Computed values

Cd2Hg2ZnS5 in Imm2, (100) surface, 6.1 Å film by rSCAN => electron affinity (EA) 4.37 eV
TiFeS2 in P-3m1 by DFT-LDA => net magnetization 0.50 μB/atom
ordered In$_{0.5}$Ga$_{0.5}$Se in R3m, neutral H interstitial ($\mathrm{H_{i}}$), 28-atom cell, from the pure elements by PBE+D3 (remark: doubtful: it includes the strain energy of another functional's geometry) => defect formation enthalpy ΔH$_f$ 1.43 eV
(11$\bar{2}$0)-oriented ordered CdS$_{0.5}$Se$_{0.5}$ surface in R$\bar{3}$m, 4.0 Å film by DFT (PBE) => computed electronic band gap 1.07 eV
hexagonal-diamond Ge in P63/mmc, (11-20) surface, 10.0 Å film, hydrogen-capped by PW91 => computed smallest valence-to-conduction band gap at the same k-point 0.921 eV
sodium tin oxide (Na$_4$SnO$_4$) in P$\bar{1}$, neutral Cu interstitial ($\mathrm{Cu_{i}}$), 36-atom cell, from the pure elements by DFT (PBEsol) => defect formation enthalpy ΔH$_f$ 2.45 eV
yttrium copper arsenide (YCuAs$_2$) in P4/nmm, (100) facet, 7.7 Å film by DFT-LDA => WF 4.27 eV
ordered Mg$_{0.2}$Cd$_{0.8}$Se in Cm, neutral antisite Mg on the Cd sublattice ($\mathrm{Mg_{Cd}}$) (site 3 of 4), 30-atom cell, from the pure elements by r2SCAN meta-GGA (remark: doubtful: it includes the strain energy of another functional's geometry) => defect formation enthalpy ΔH$_f$ -1.38 eV
Mg4ZnO5 in Immm, (010) surface, 8.4 Å film by DFT-LDA => electron affinity (EA) 2.09 eV
WMo in Pmm2, V substituting for W (site 3 of 4), 1 in 16 by DFT (PBEsol) => energy of substitution -0.46 eV
(001)-oriented monoclinic Ag$_2$CO$_3$ surface, 14.8 Å film by DFT (PBE) (remark: doubtful: it includes the strain energy of another functional's geometry) => surface formation energy 0.37 J m⁻²
ordered Ca$_{0.5}$Sr$_{0.5}$ZrO$_3$ in Amm2 by DFT (PBEsol) => atomic volume 14.1 Å³/atom
barium calcium tungsten sulfide (Ba$_2$CaWS$_6$) in I4/m, Y-on-Ba substitution ($\mathrm{Y_{Ba}}$), 1 in 6 by DFT (PBEsol) (remark: doubtful: the moment doesn't fit the electron count, so bands are partly filled on this k-mesh) => total spin moment per cell 0.553 μ_B, maximum spin magnetic moment on a single atom 0.125 μ_B
β-InSe in P6$_3$/mmc, two-dimensional crystal, 1 layer by PBE0@PBE => computed electronic band gap 3.01 eV [measured: bulk InSe (P63/mmc): band gap = 1.28 eV]
tantalum niobium carbide (TaNb$_2$C$_3$) in P$\bar{3}$m1 by DFT (PBEsol) => cell length a 3.144 Å, unit-cell parameter c 7.705 Å, theoretical density 10.14 g/cm^3, mean nearest-neighbour (NN) spacing 2.217 Å, minimum interatomic distance 2.216 Å
hcp Al in P63/mmc, (10-10) surface, 12.3 Å film by DFT (PBEsol) => surface formation energy 0.98 J m⁻² [measured: Al (Fm-3m): mean surface energy = 1.14 J/m² (at 23-32% of melting temperature, possibly oxidized surface, void annealing)]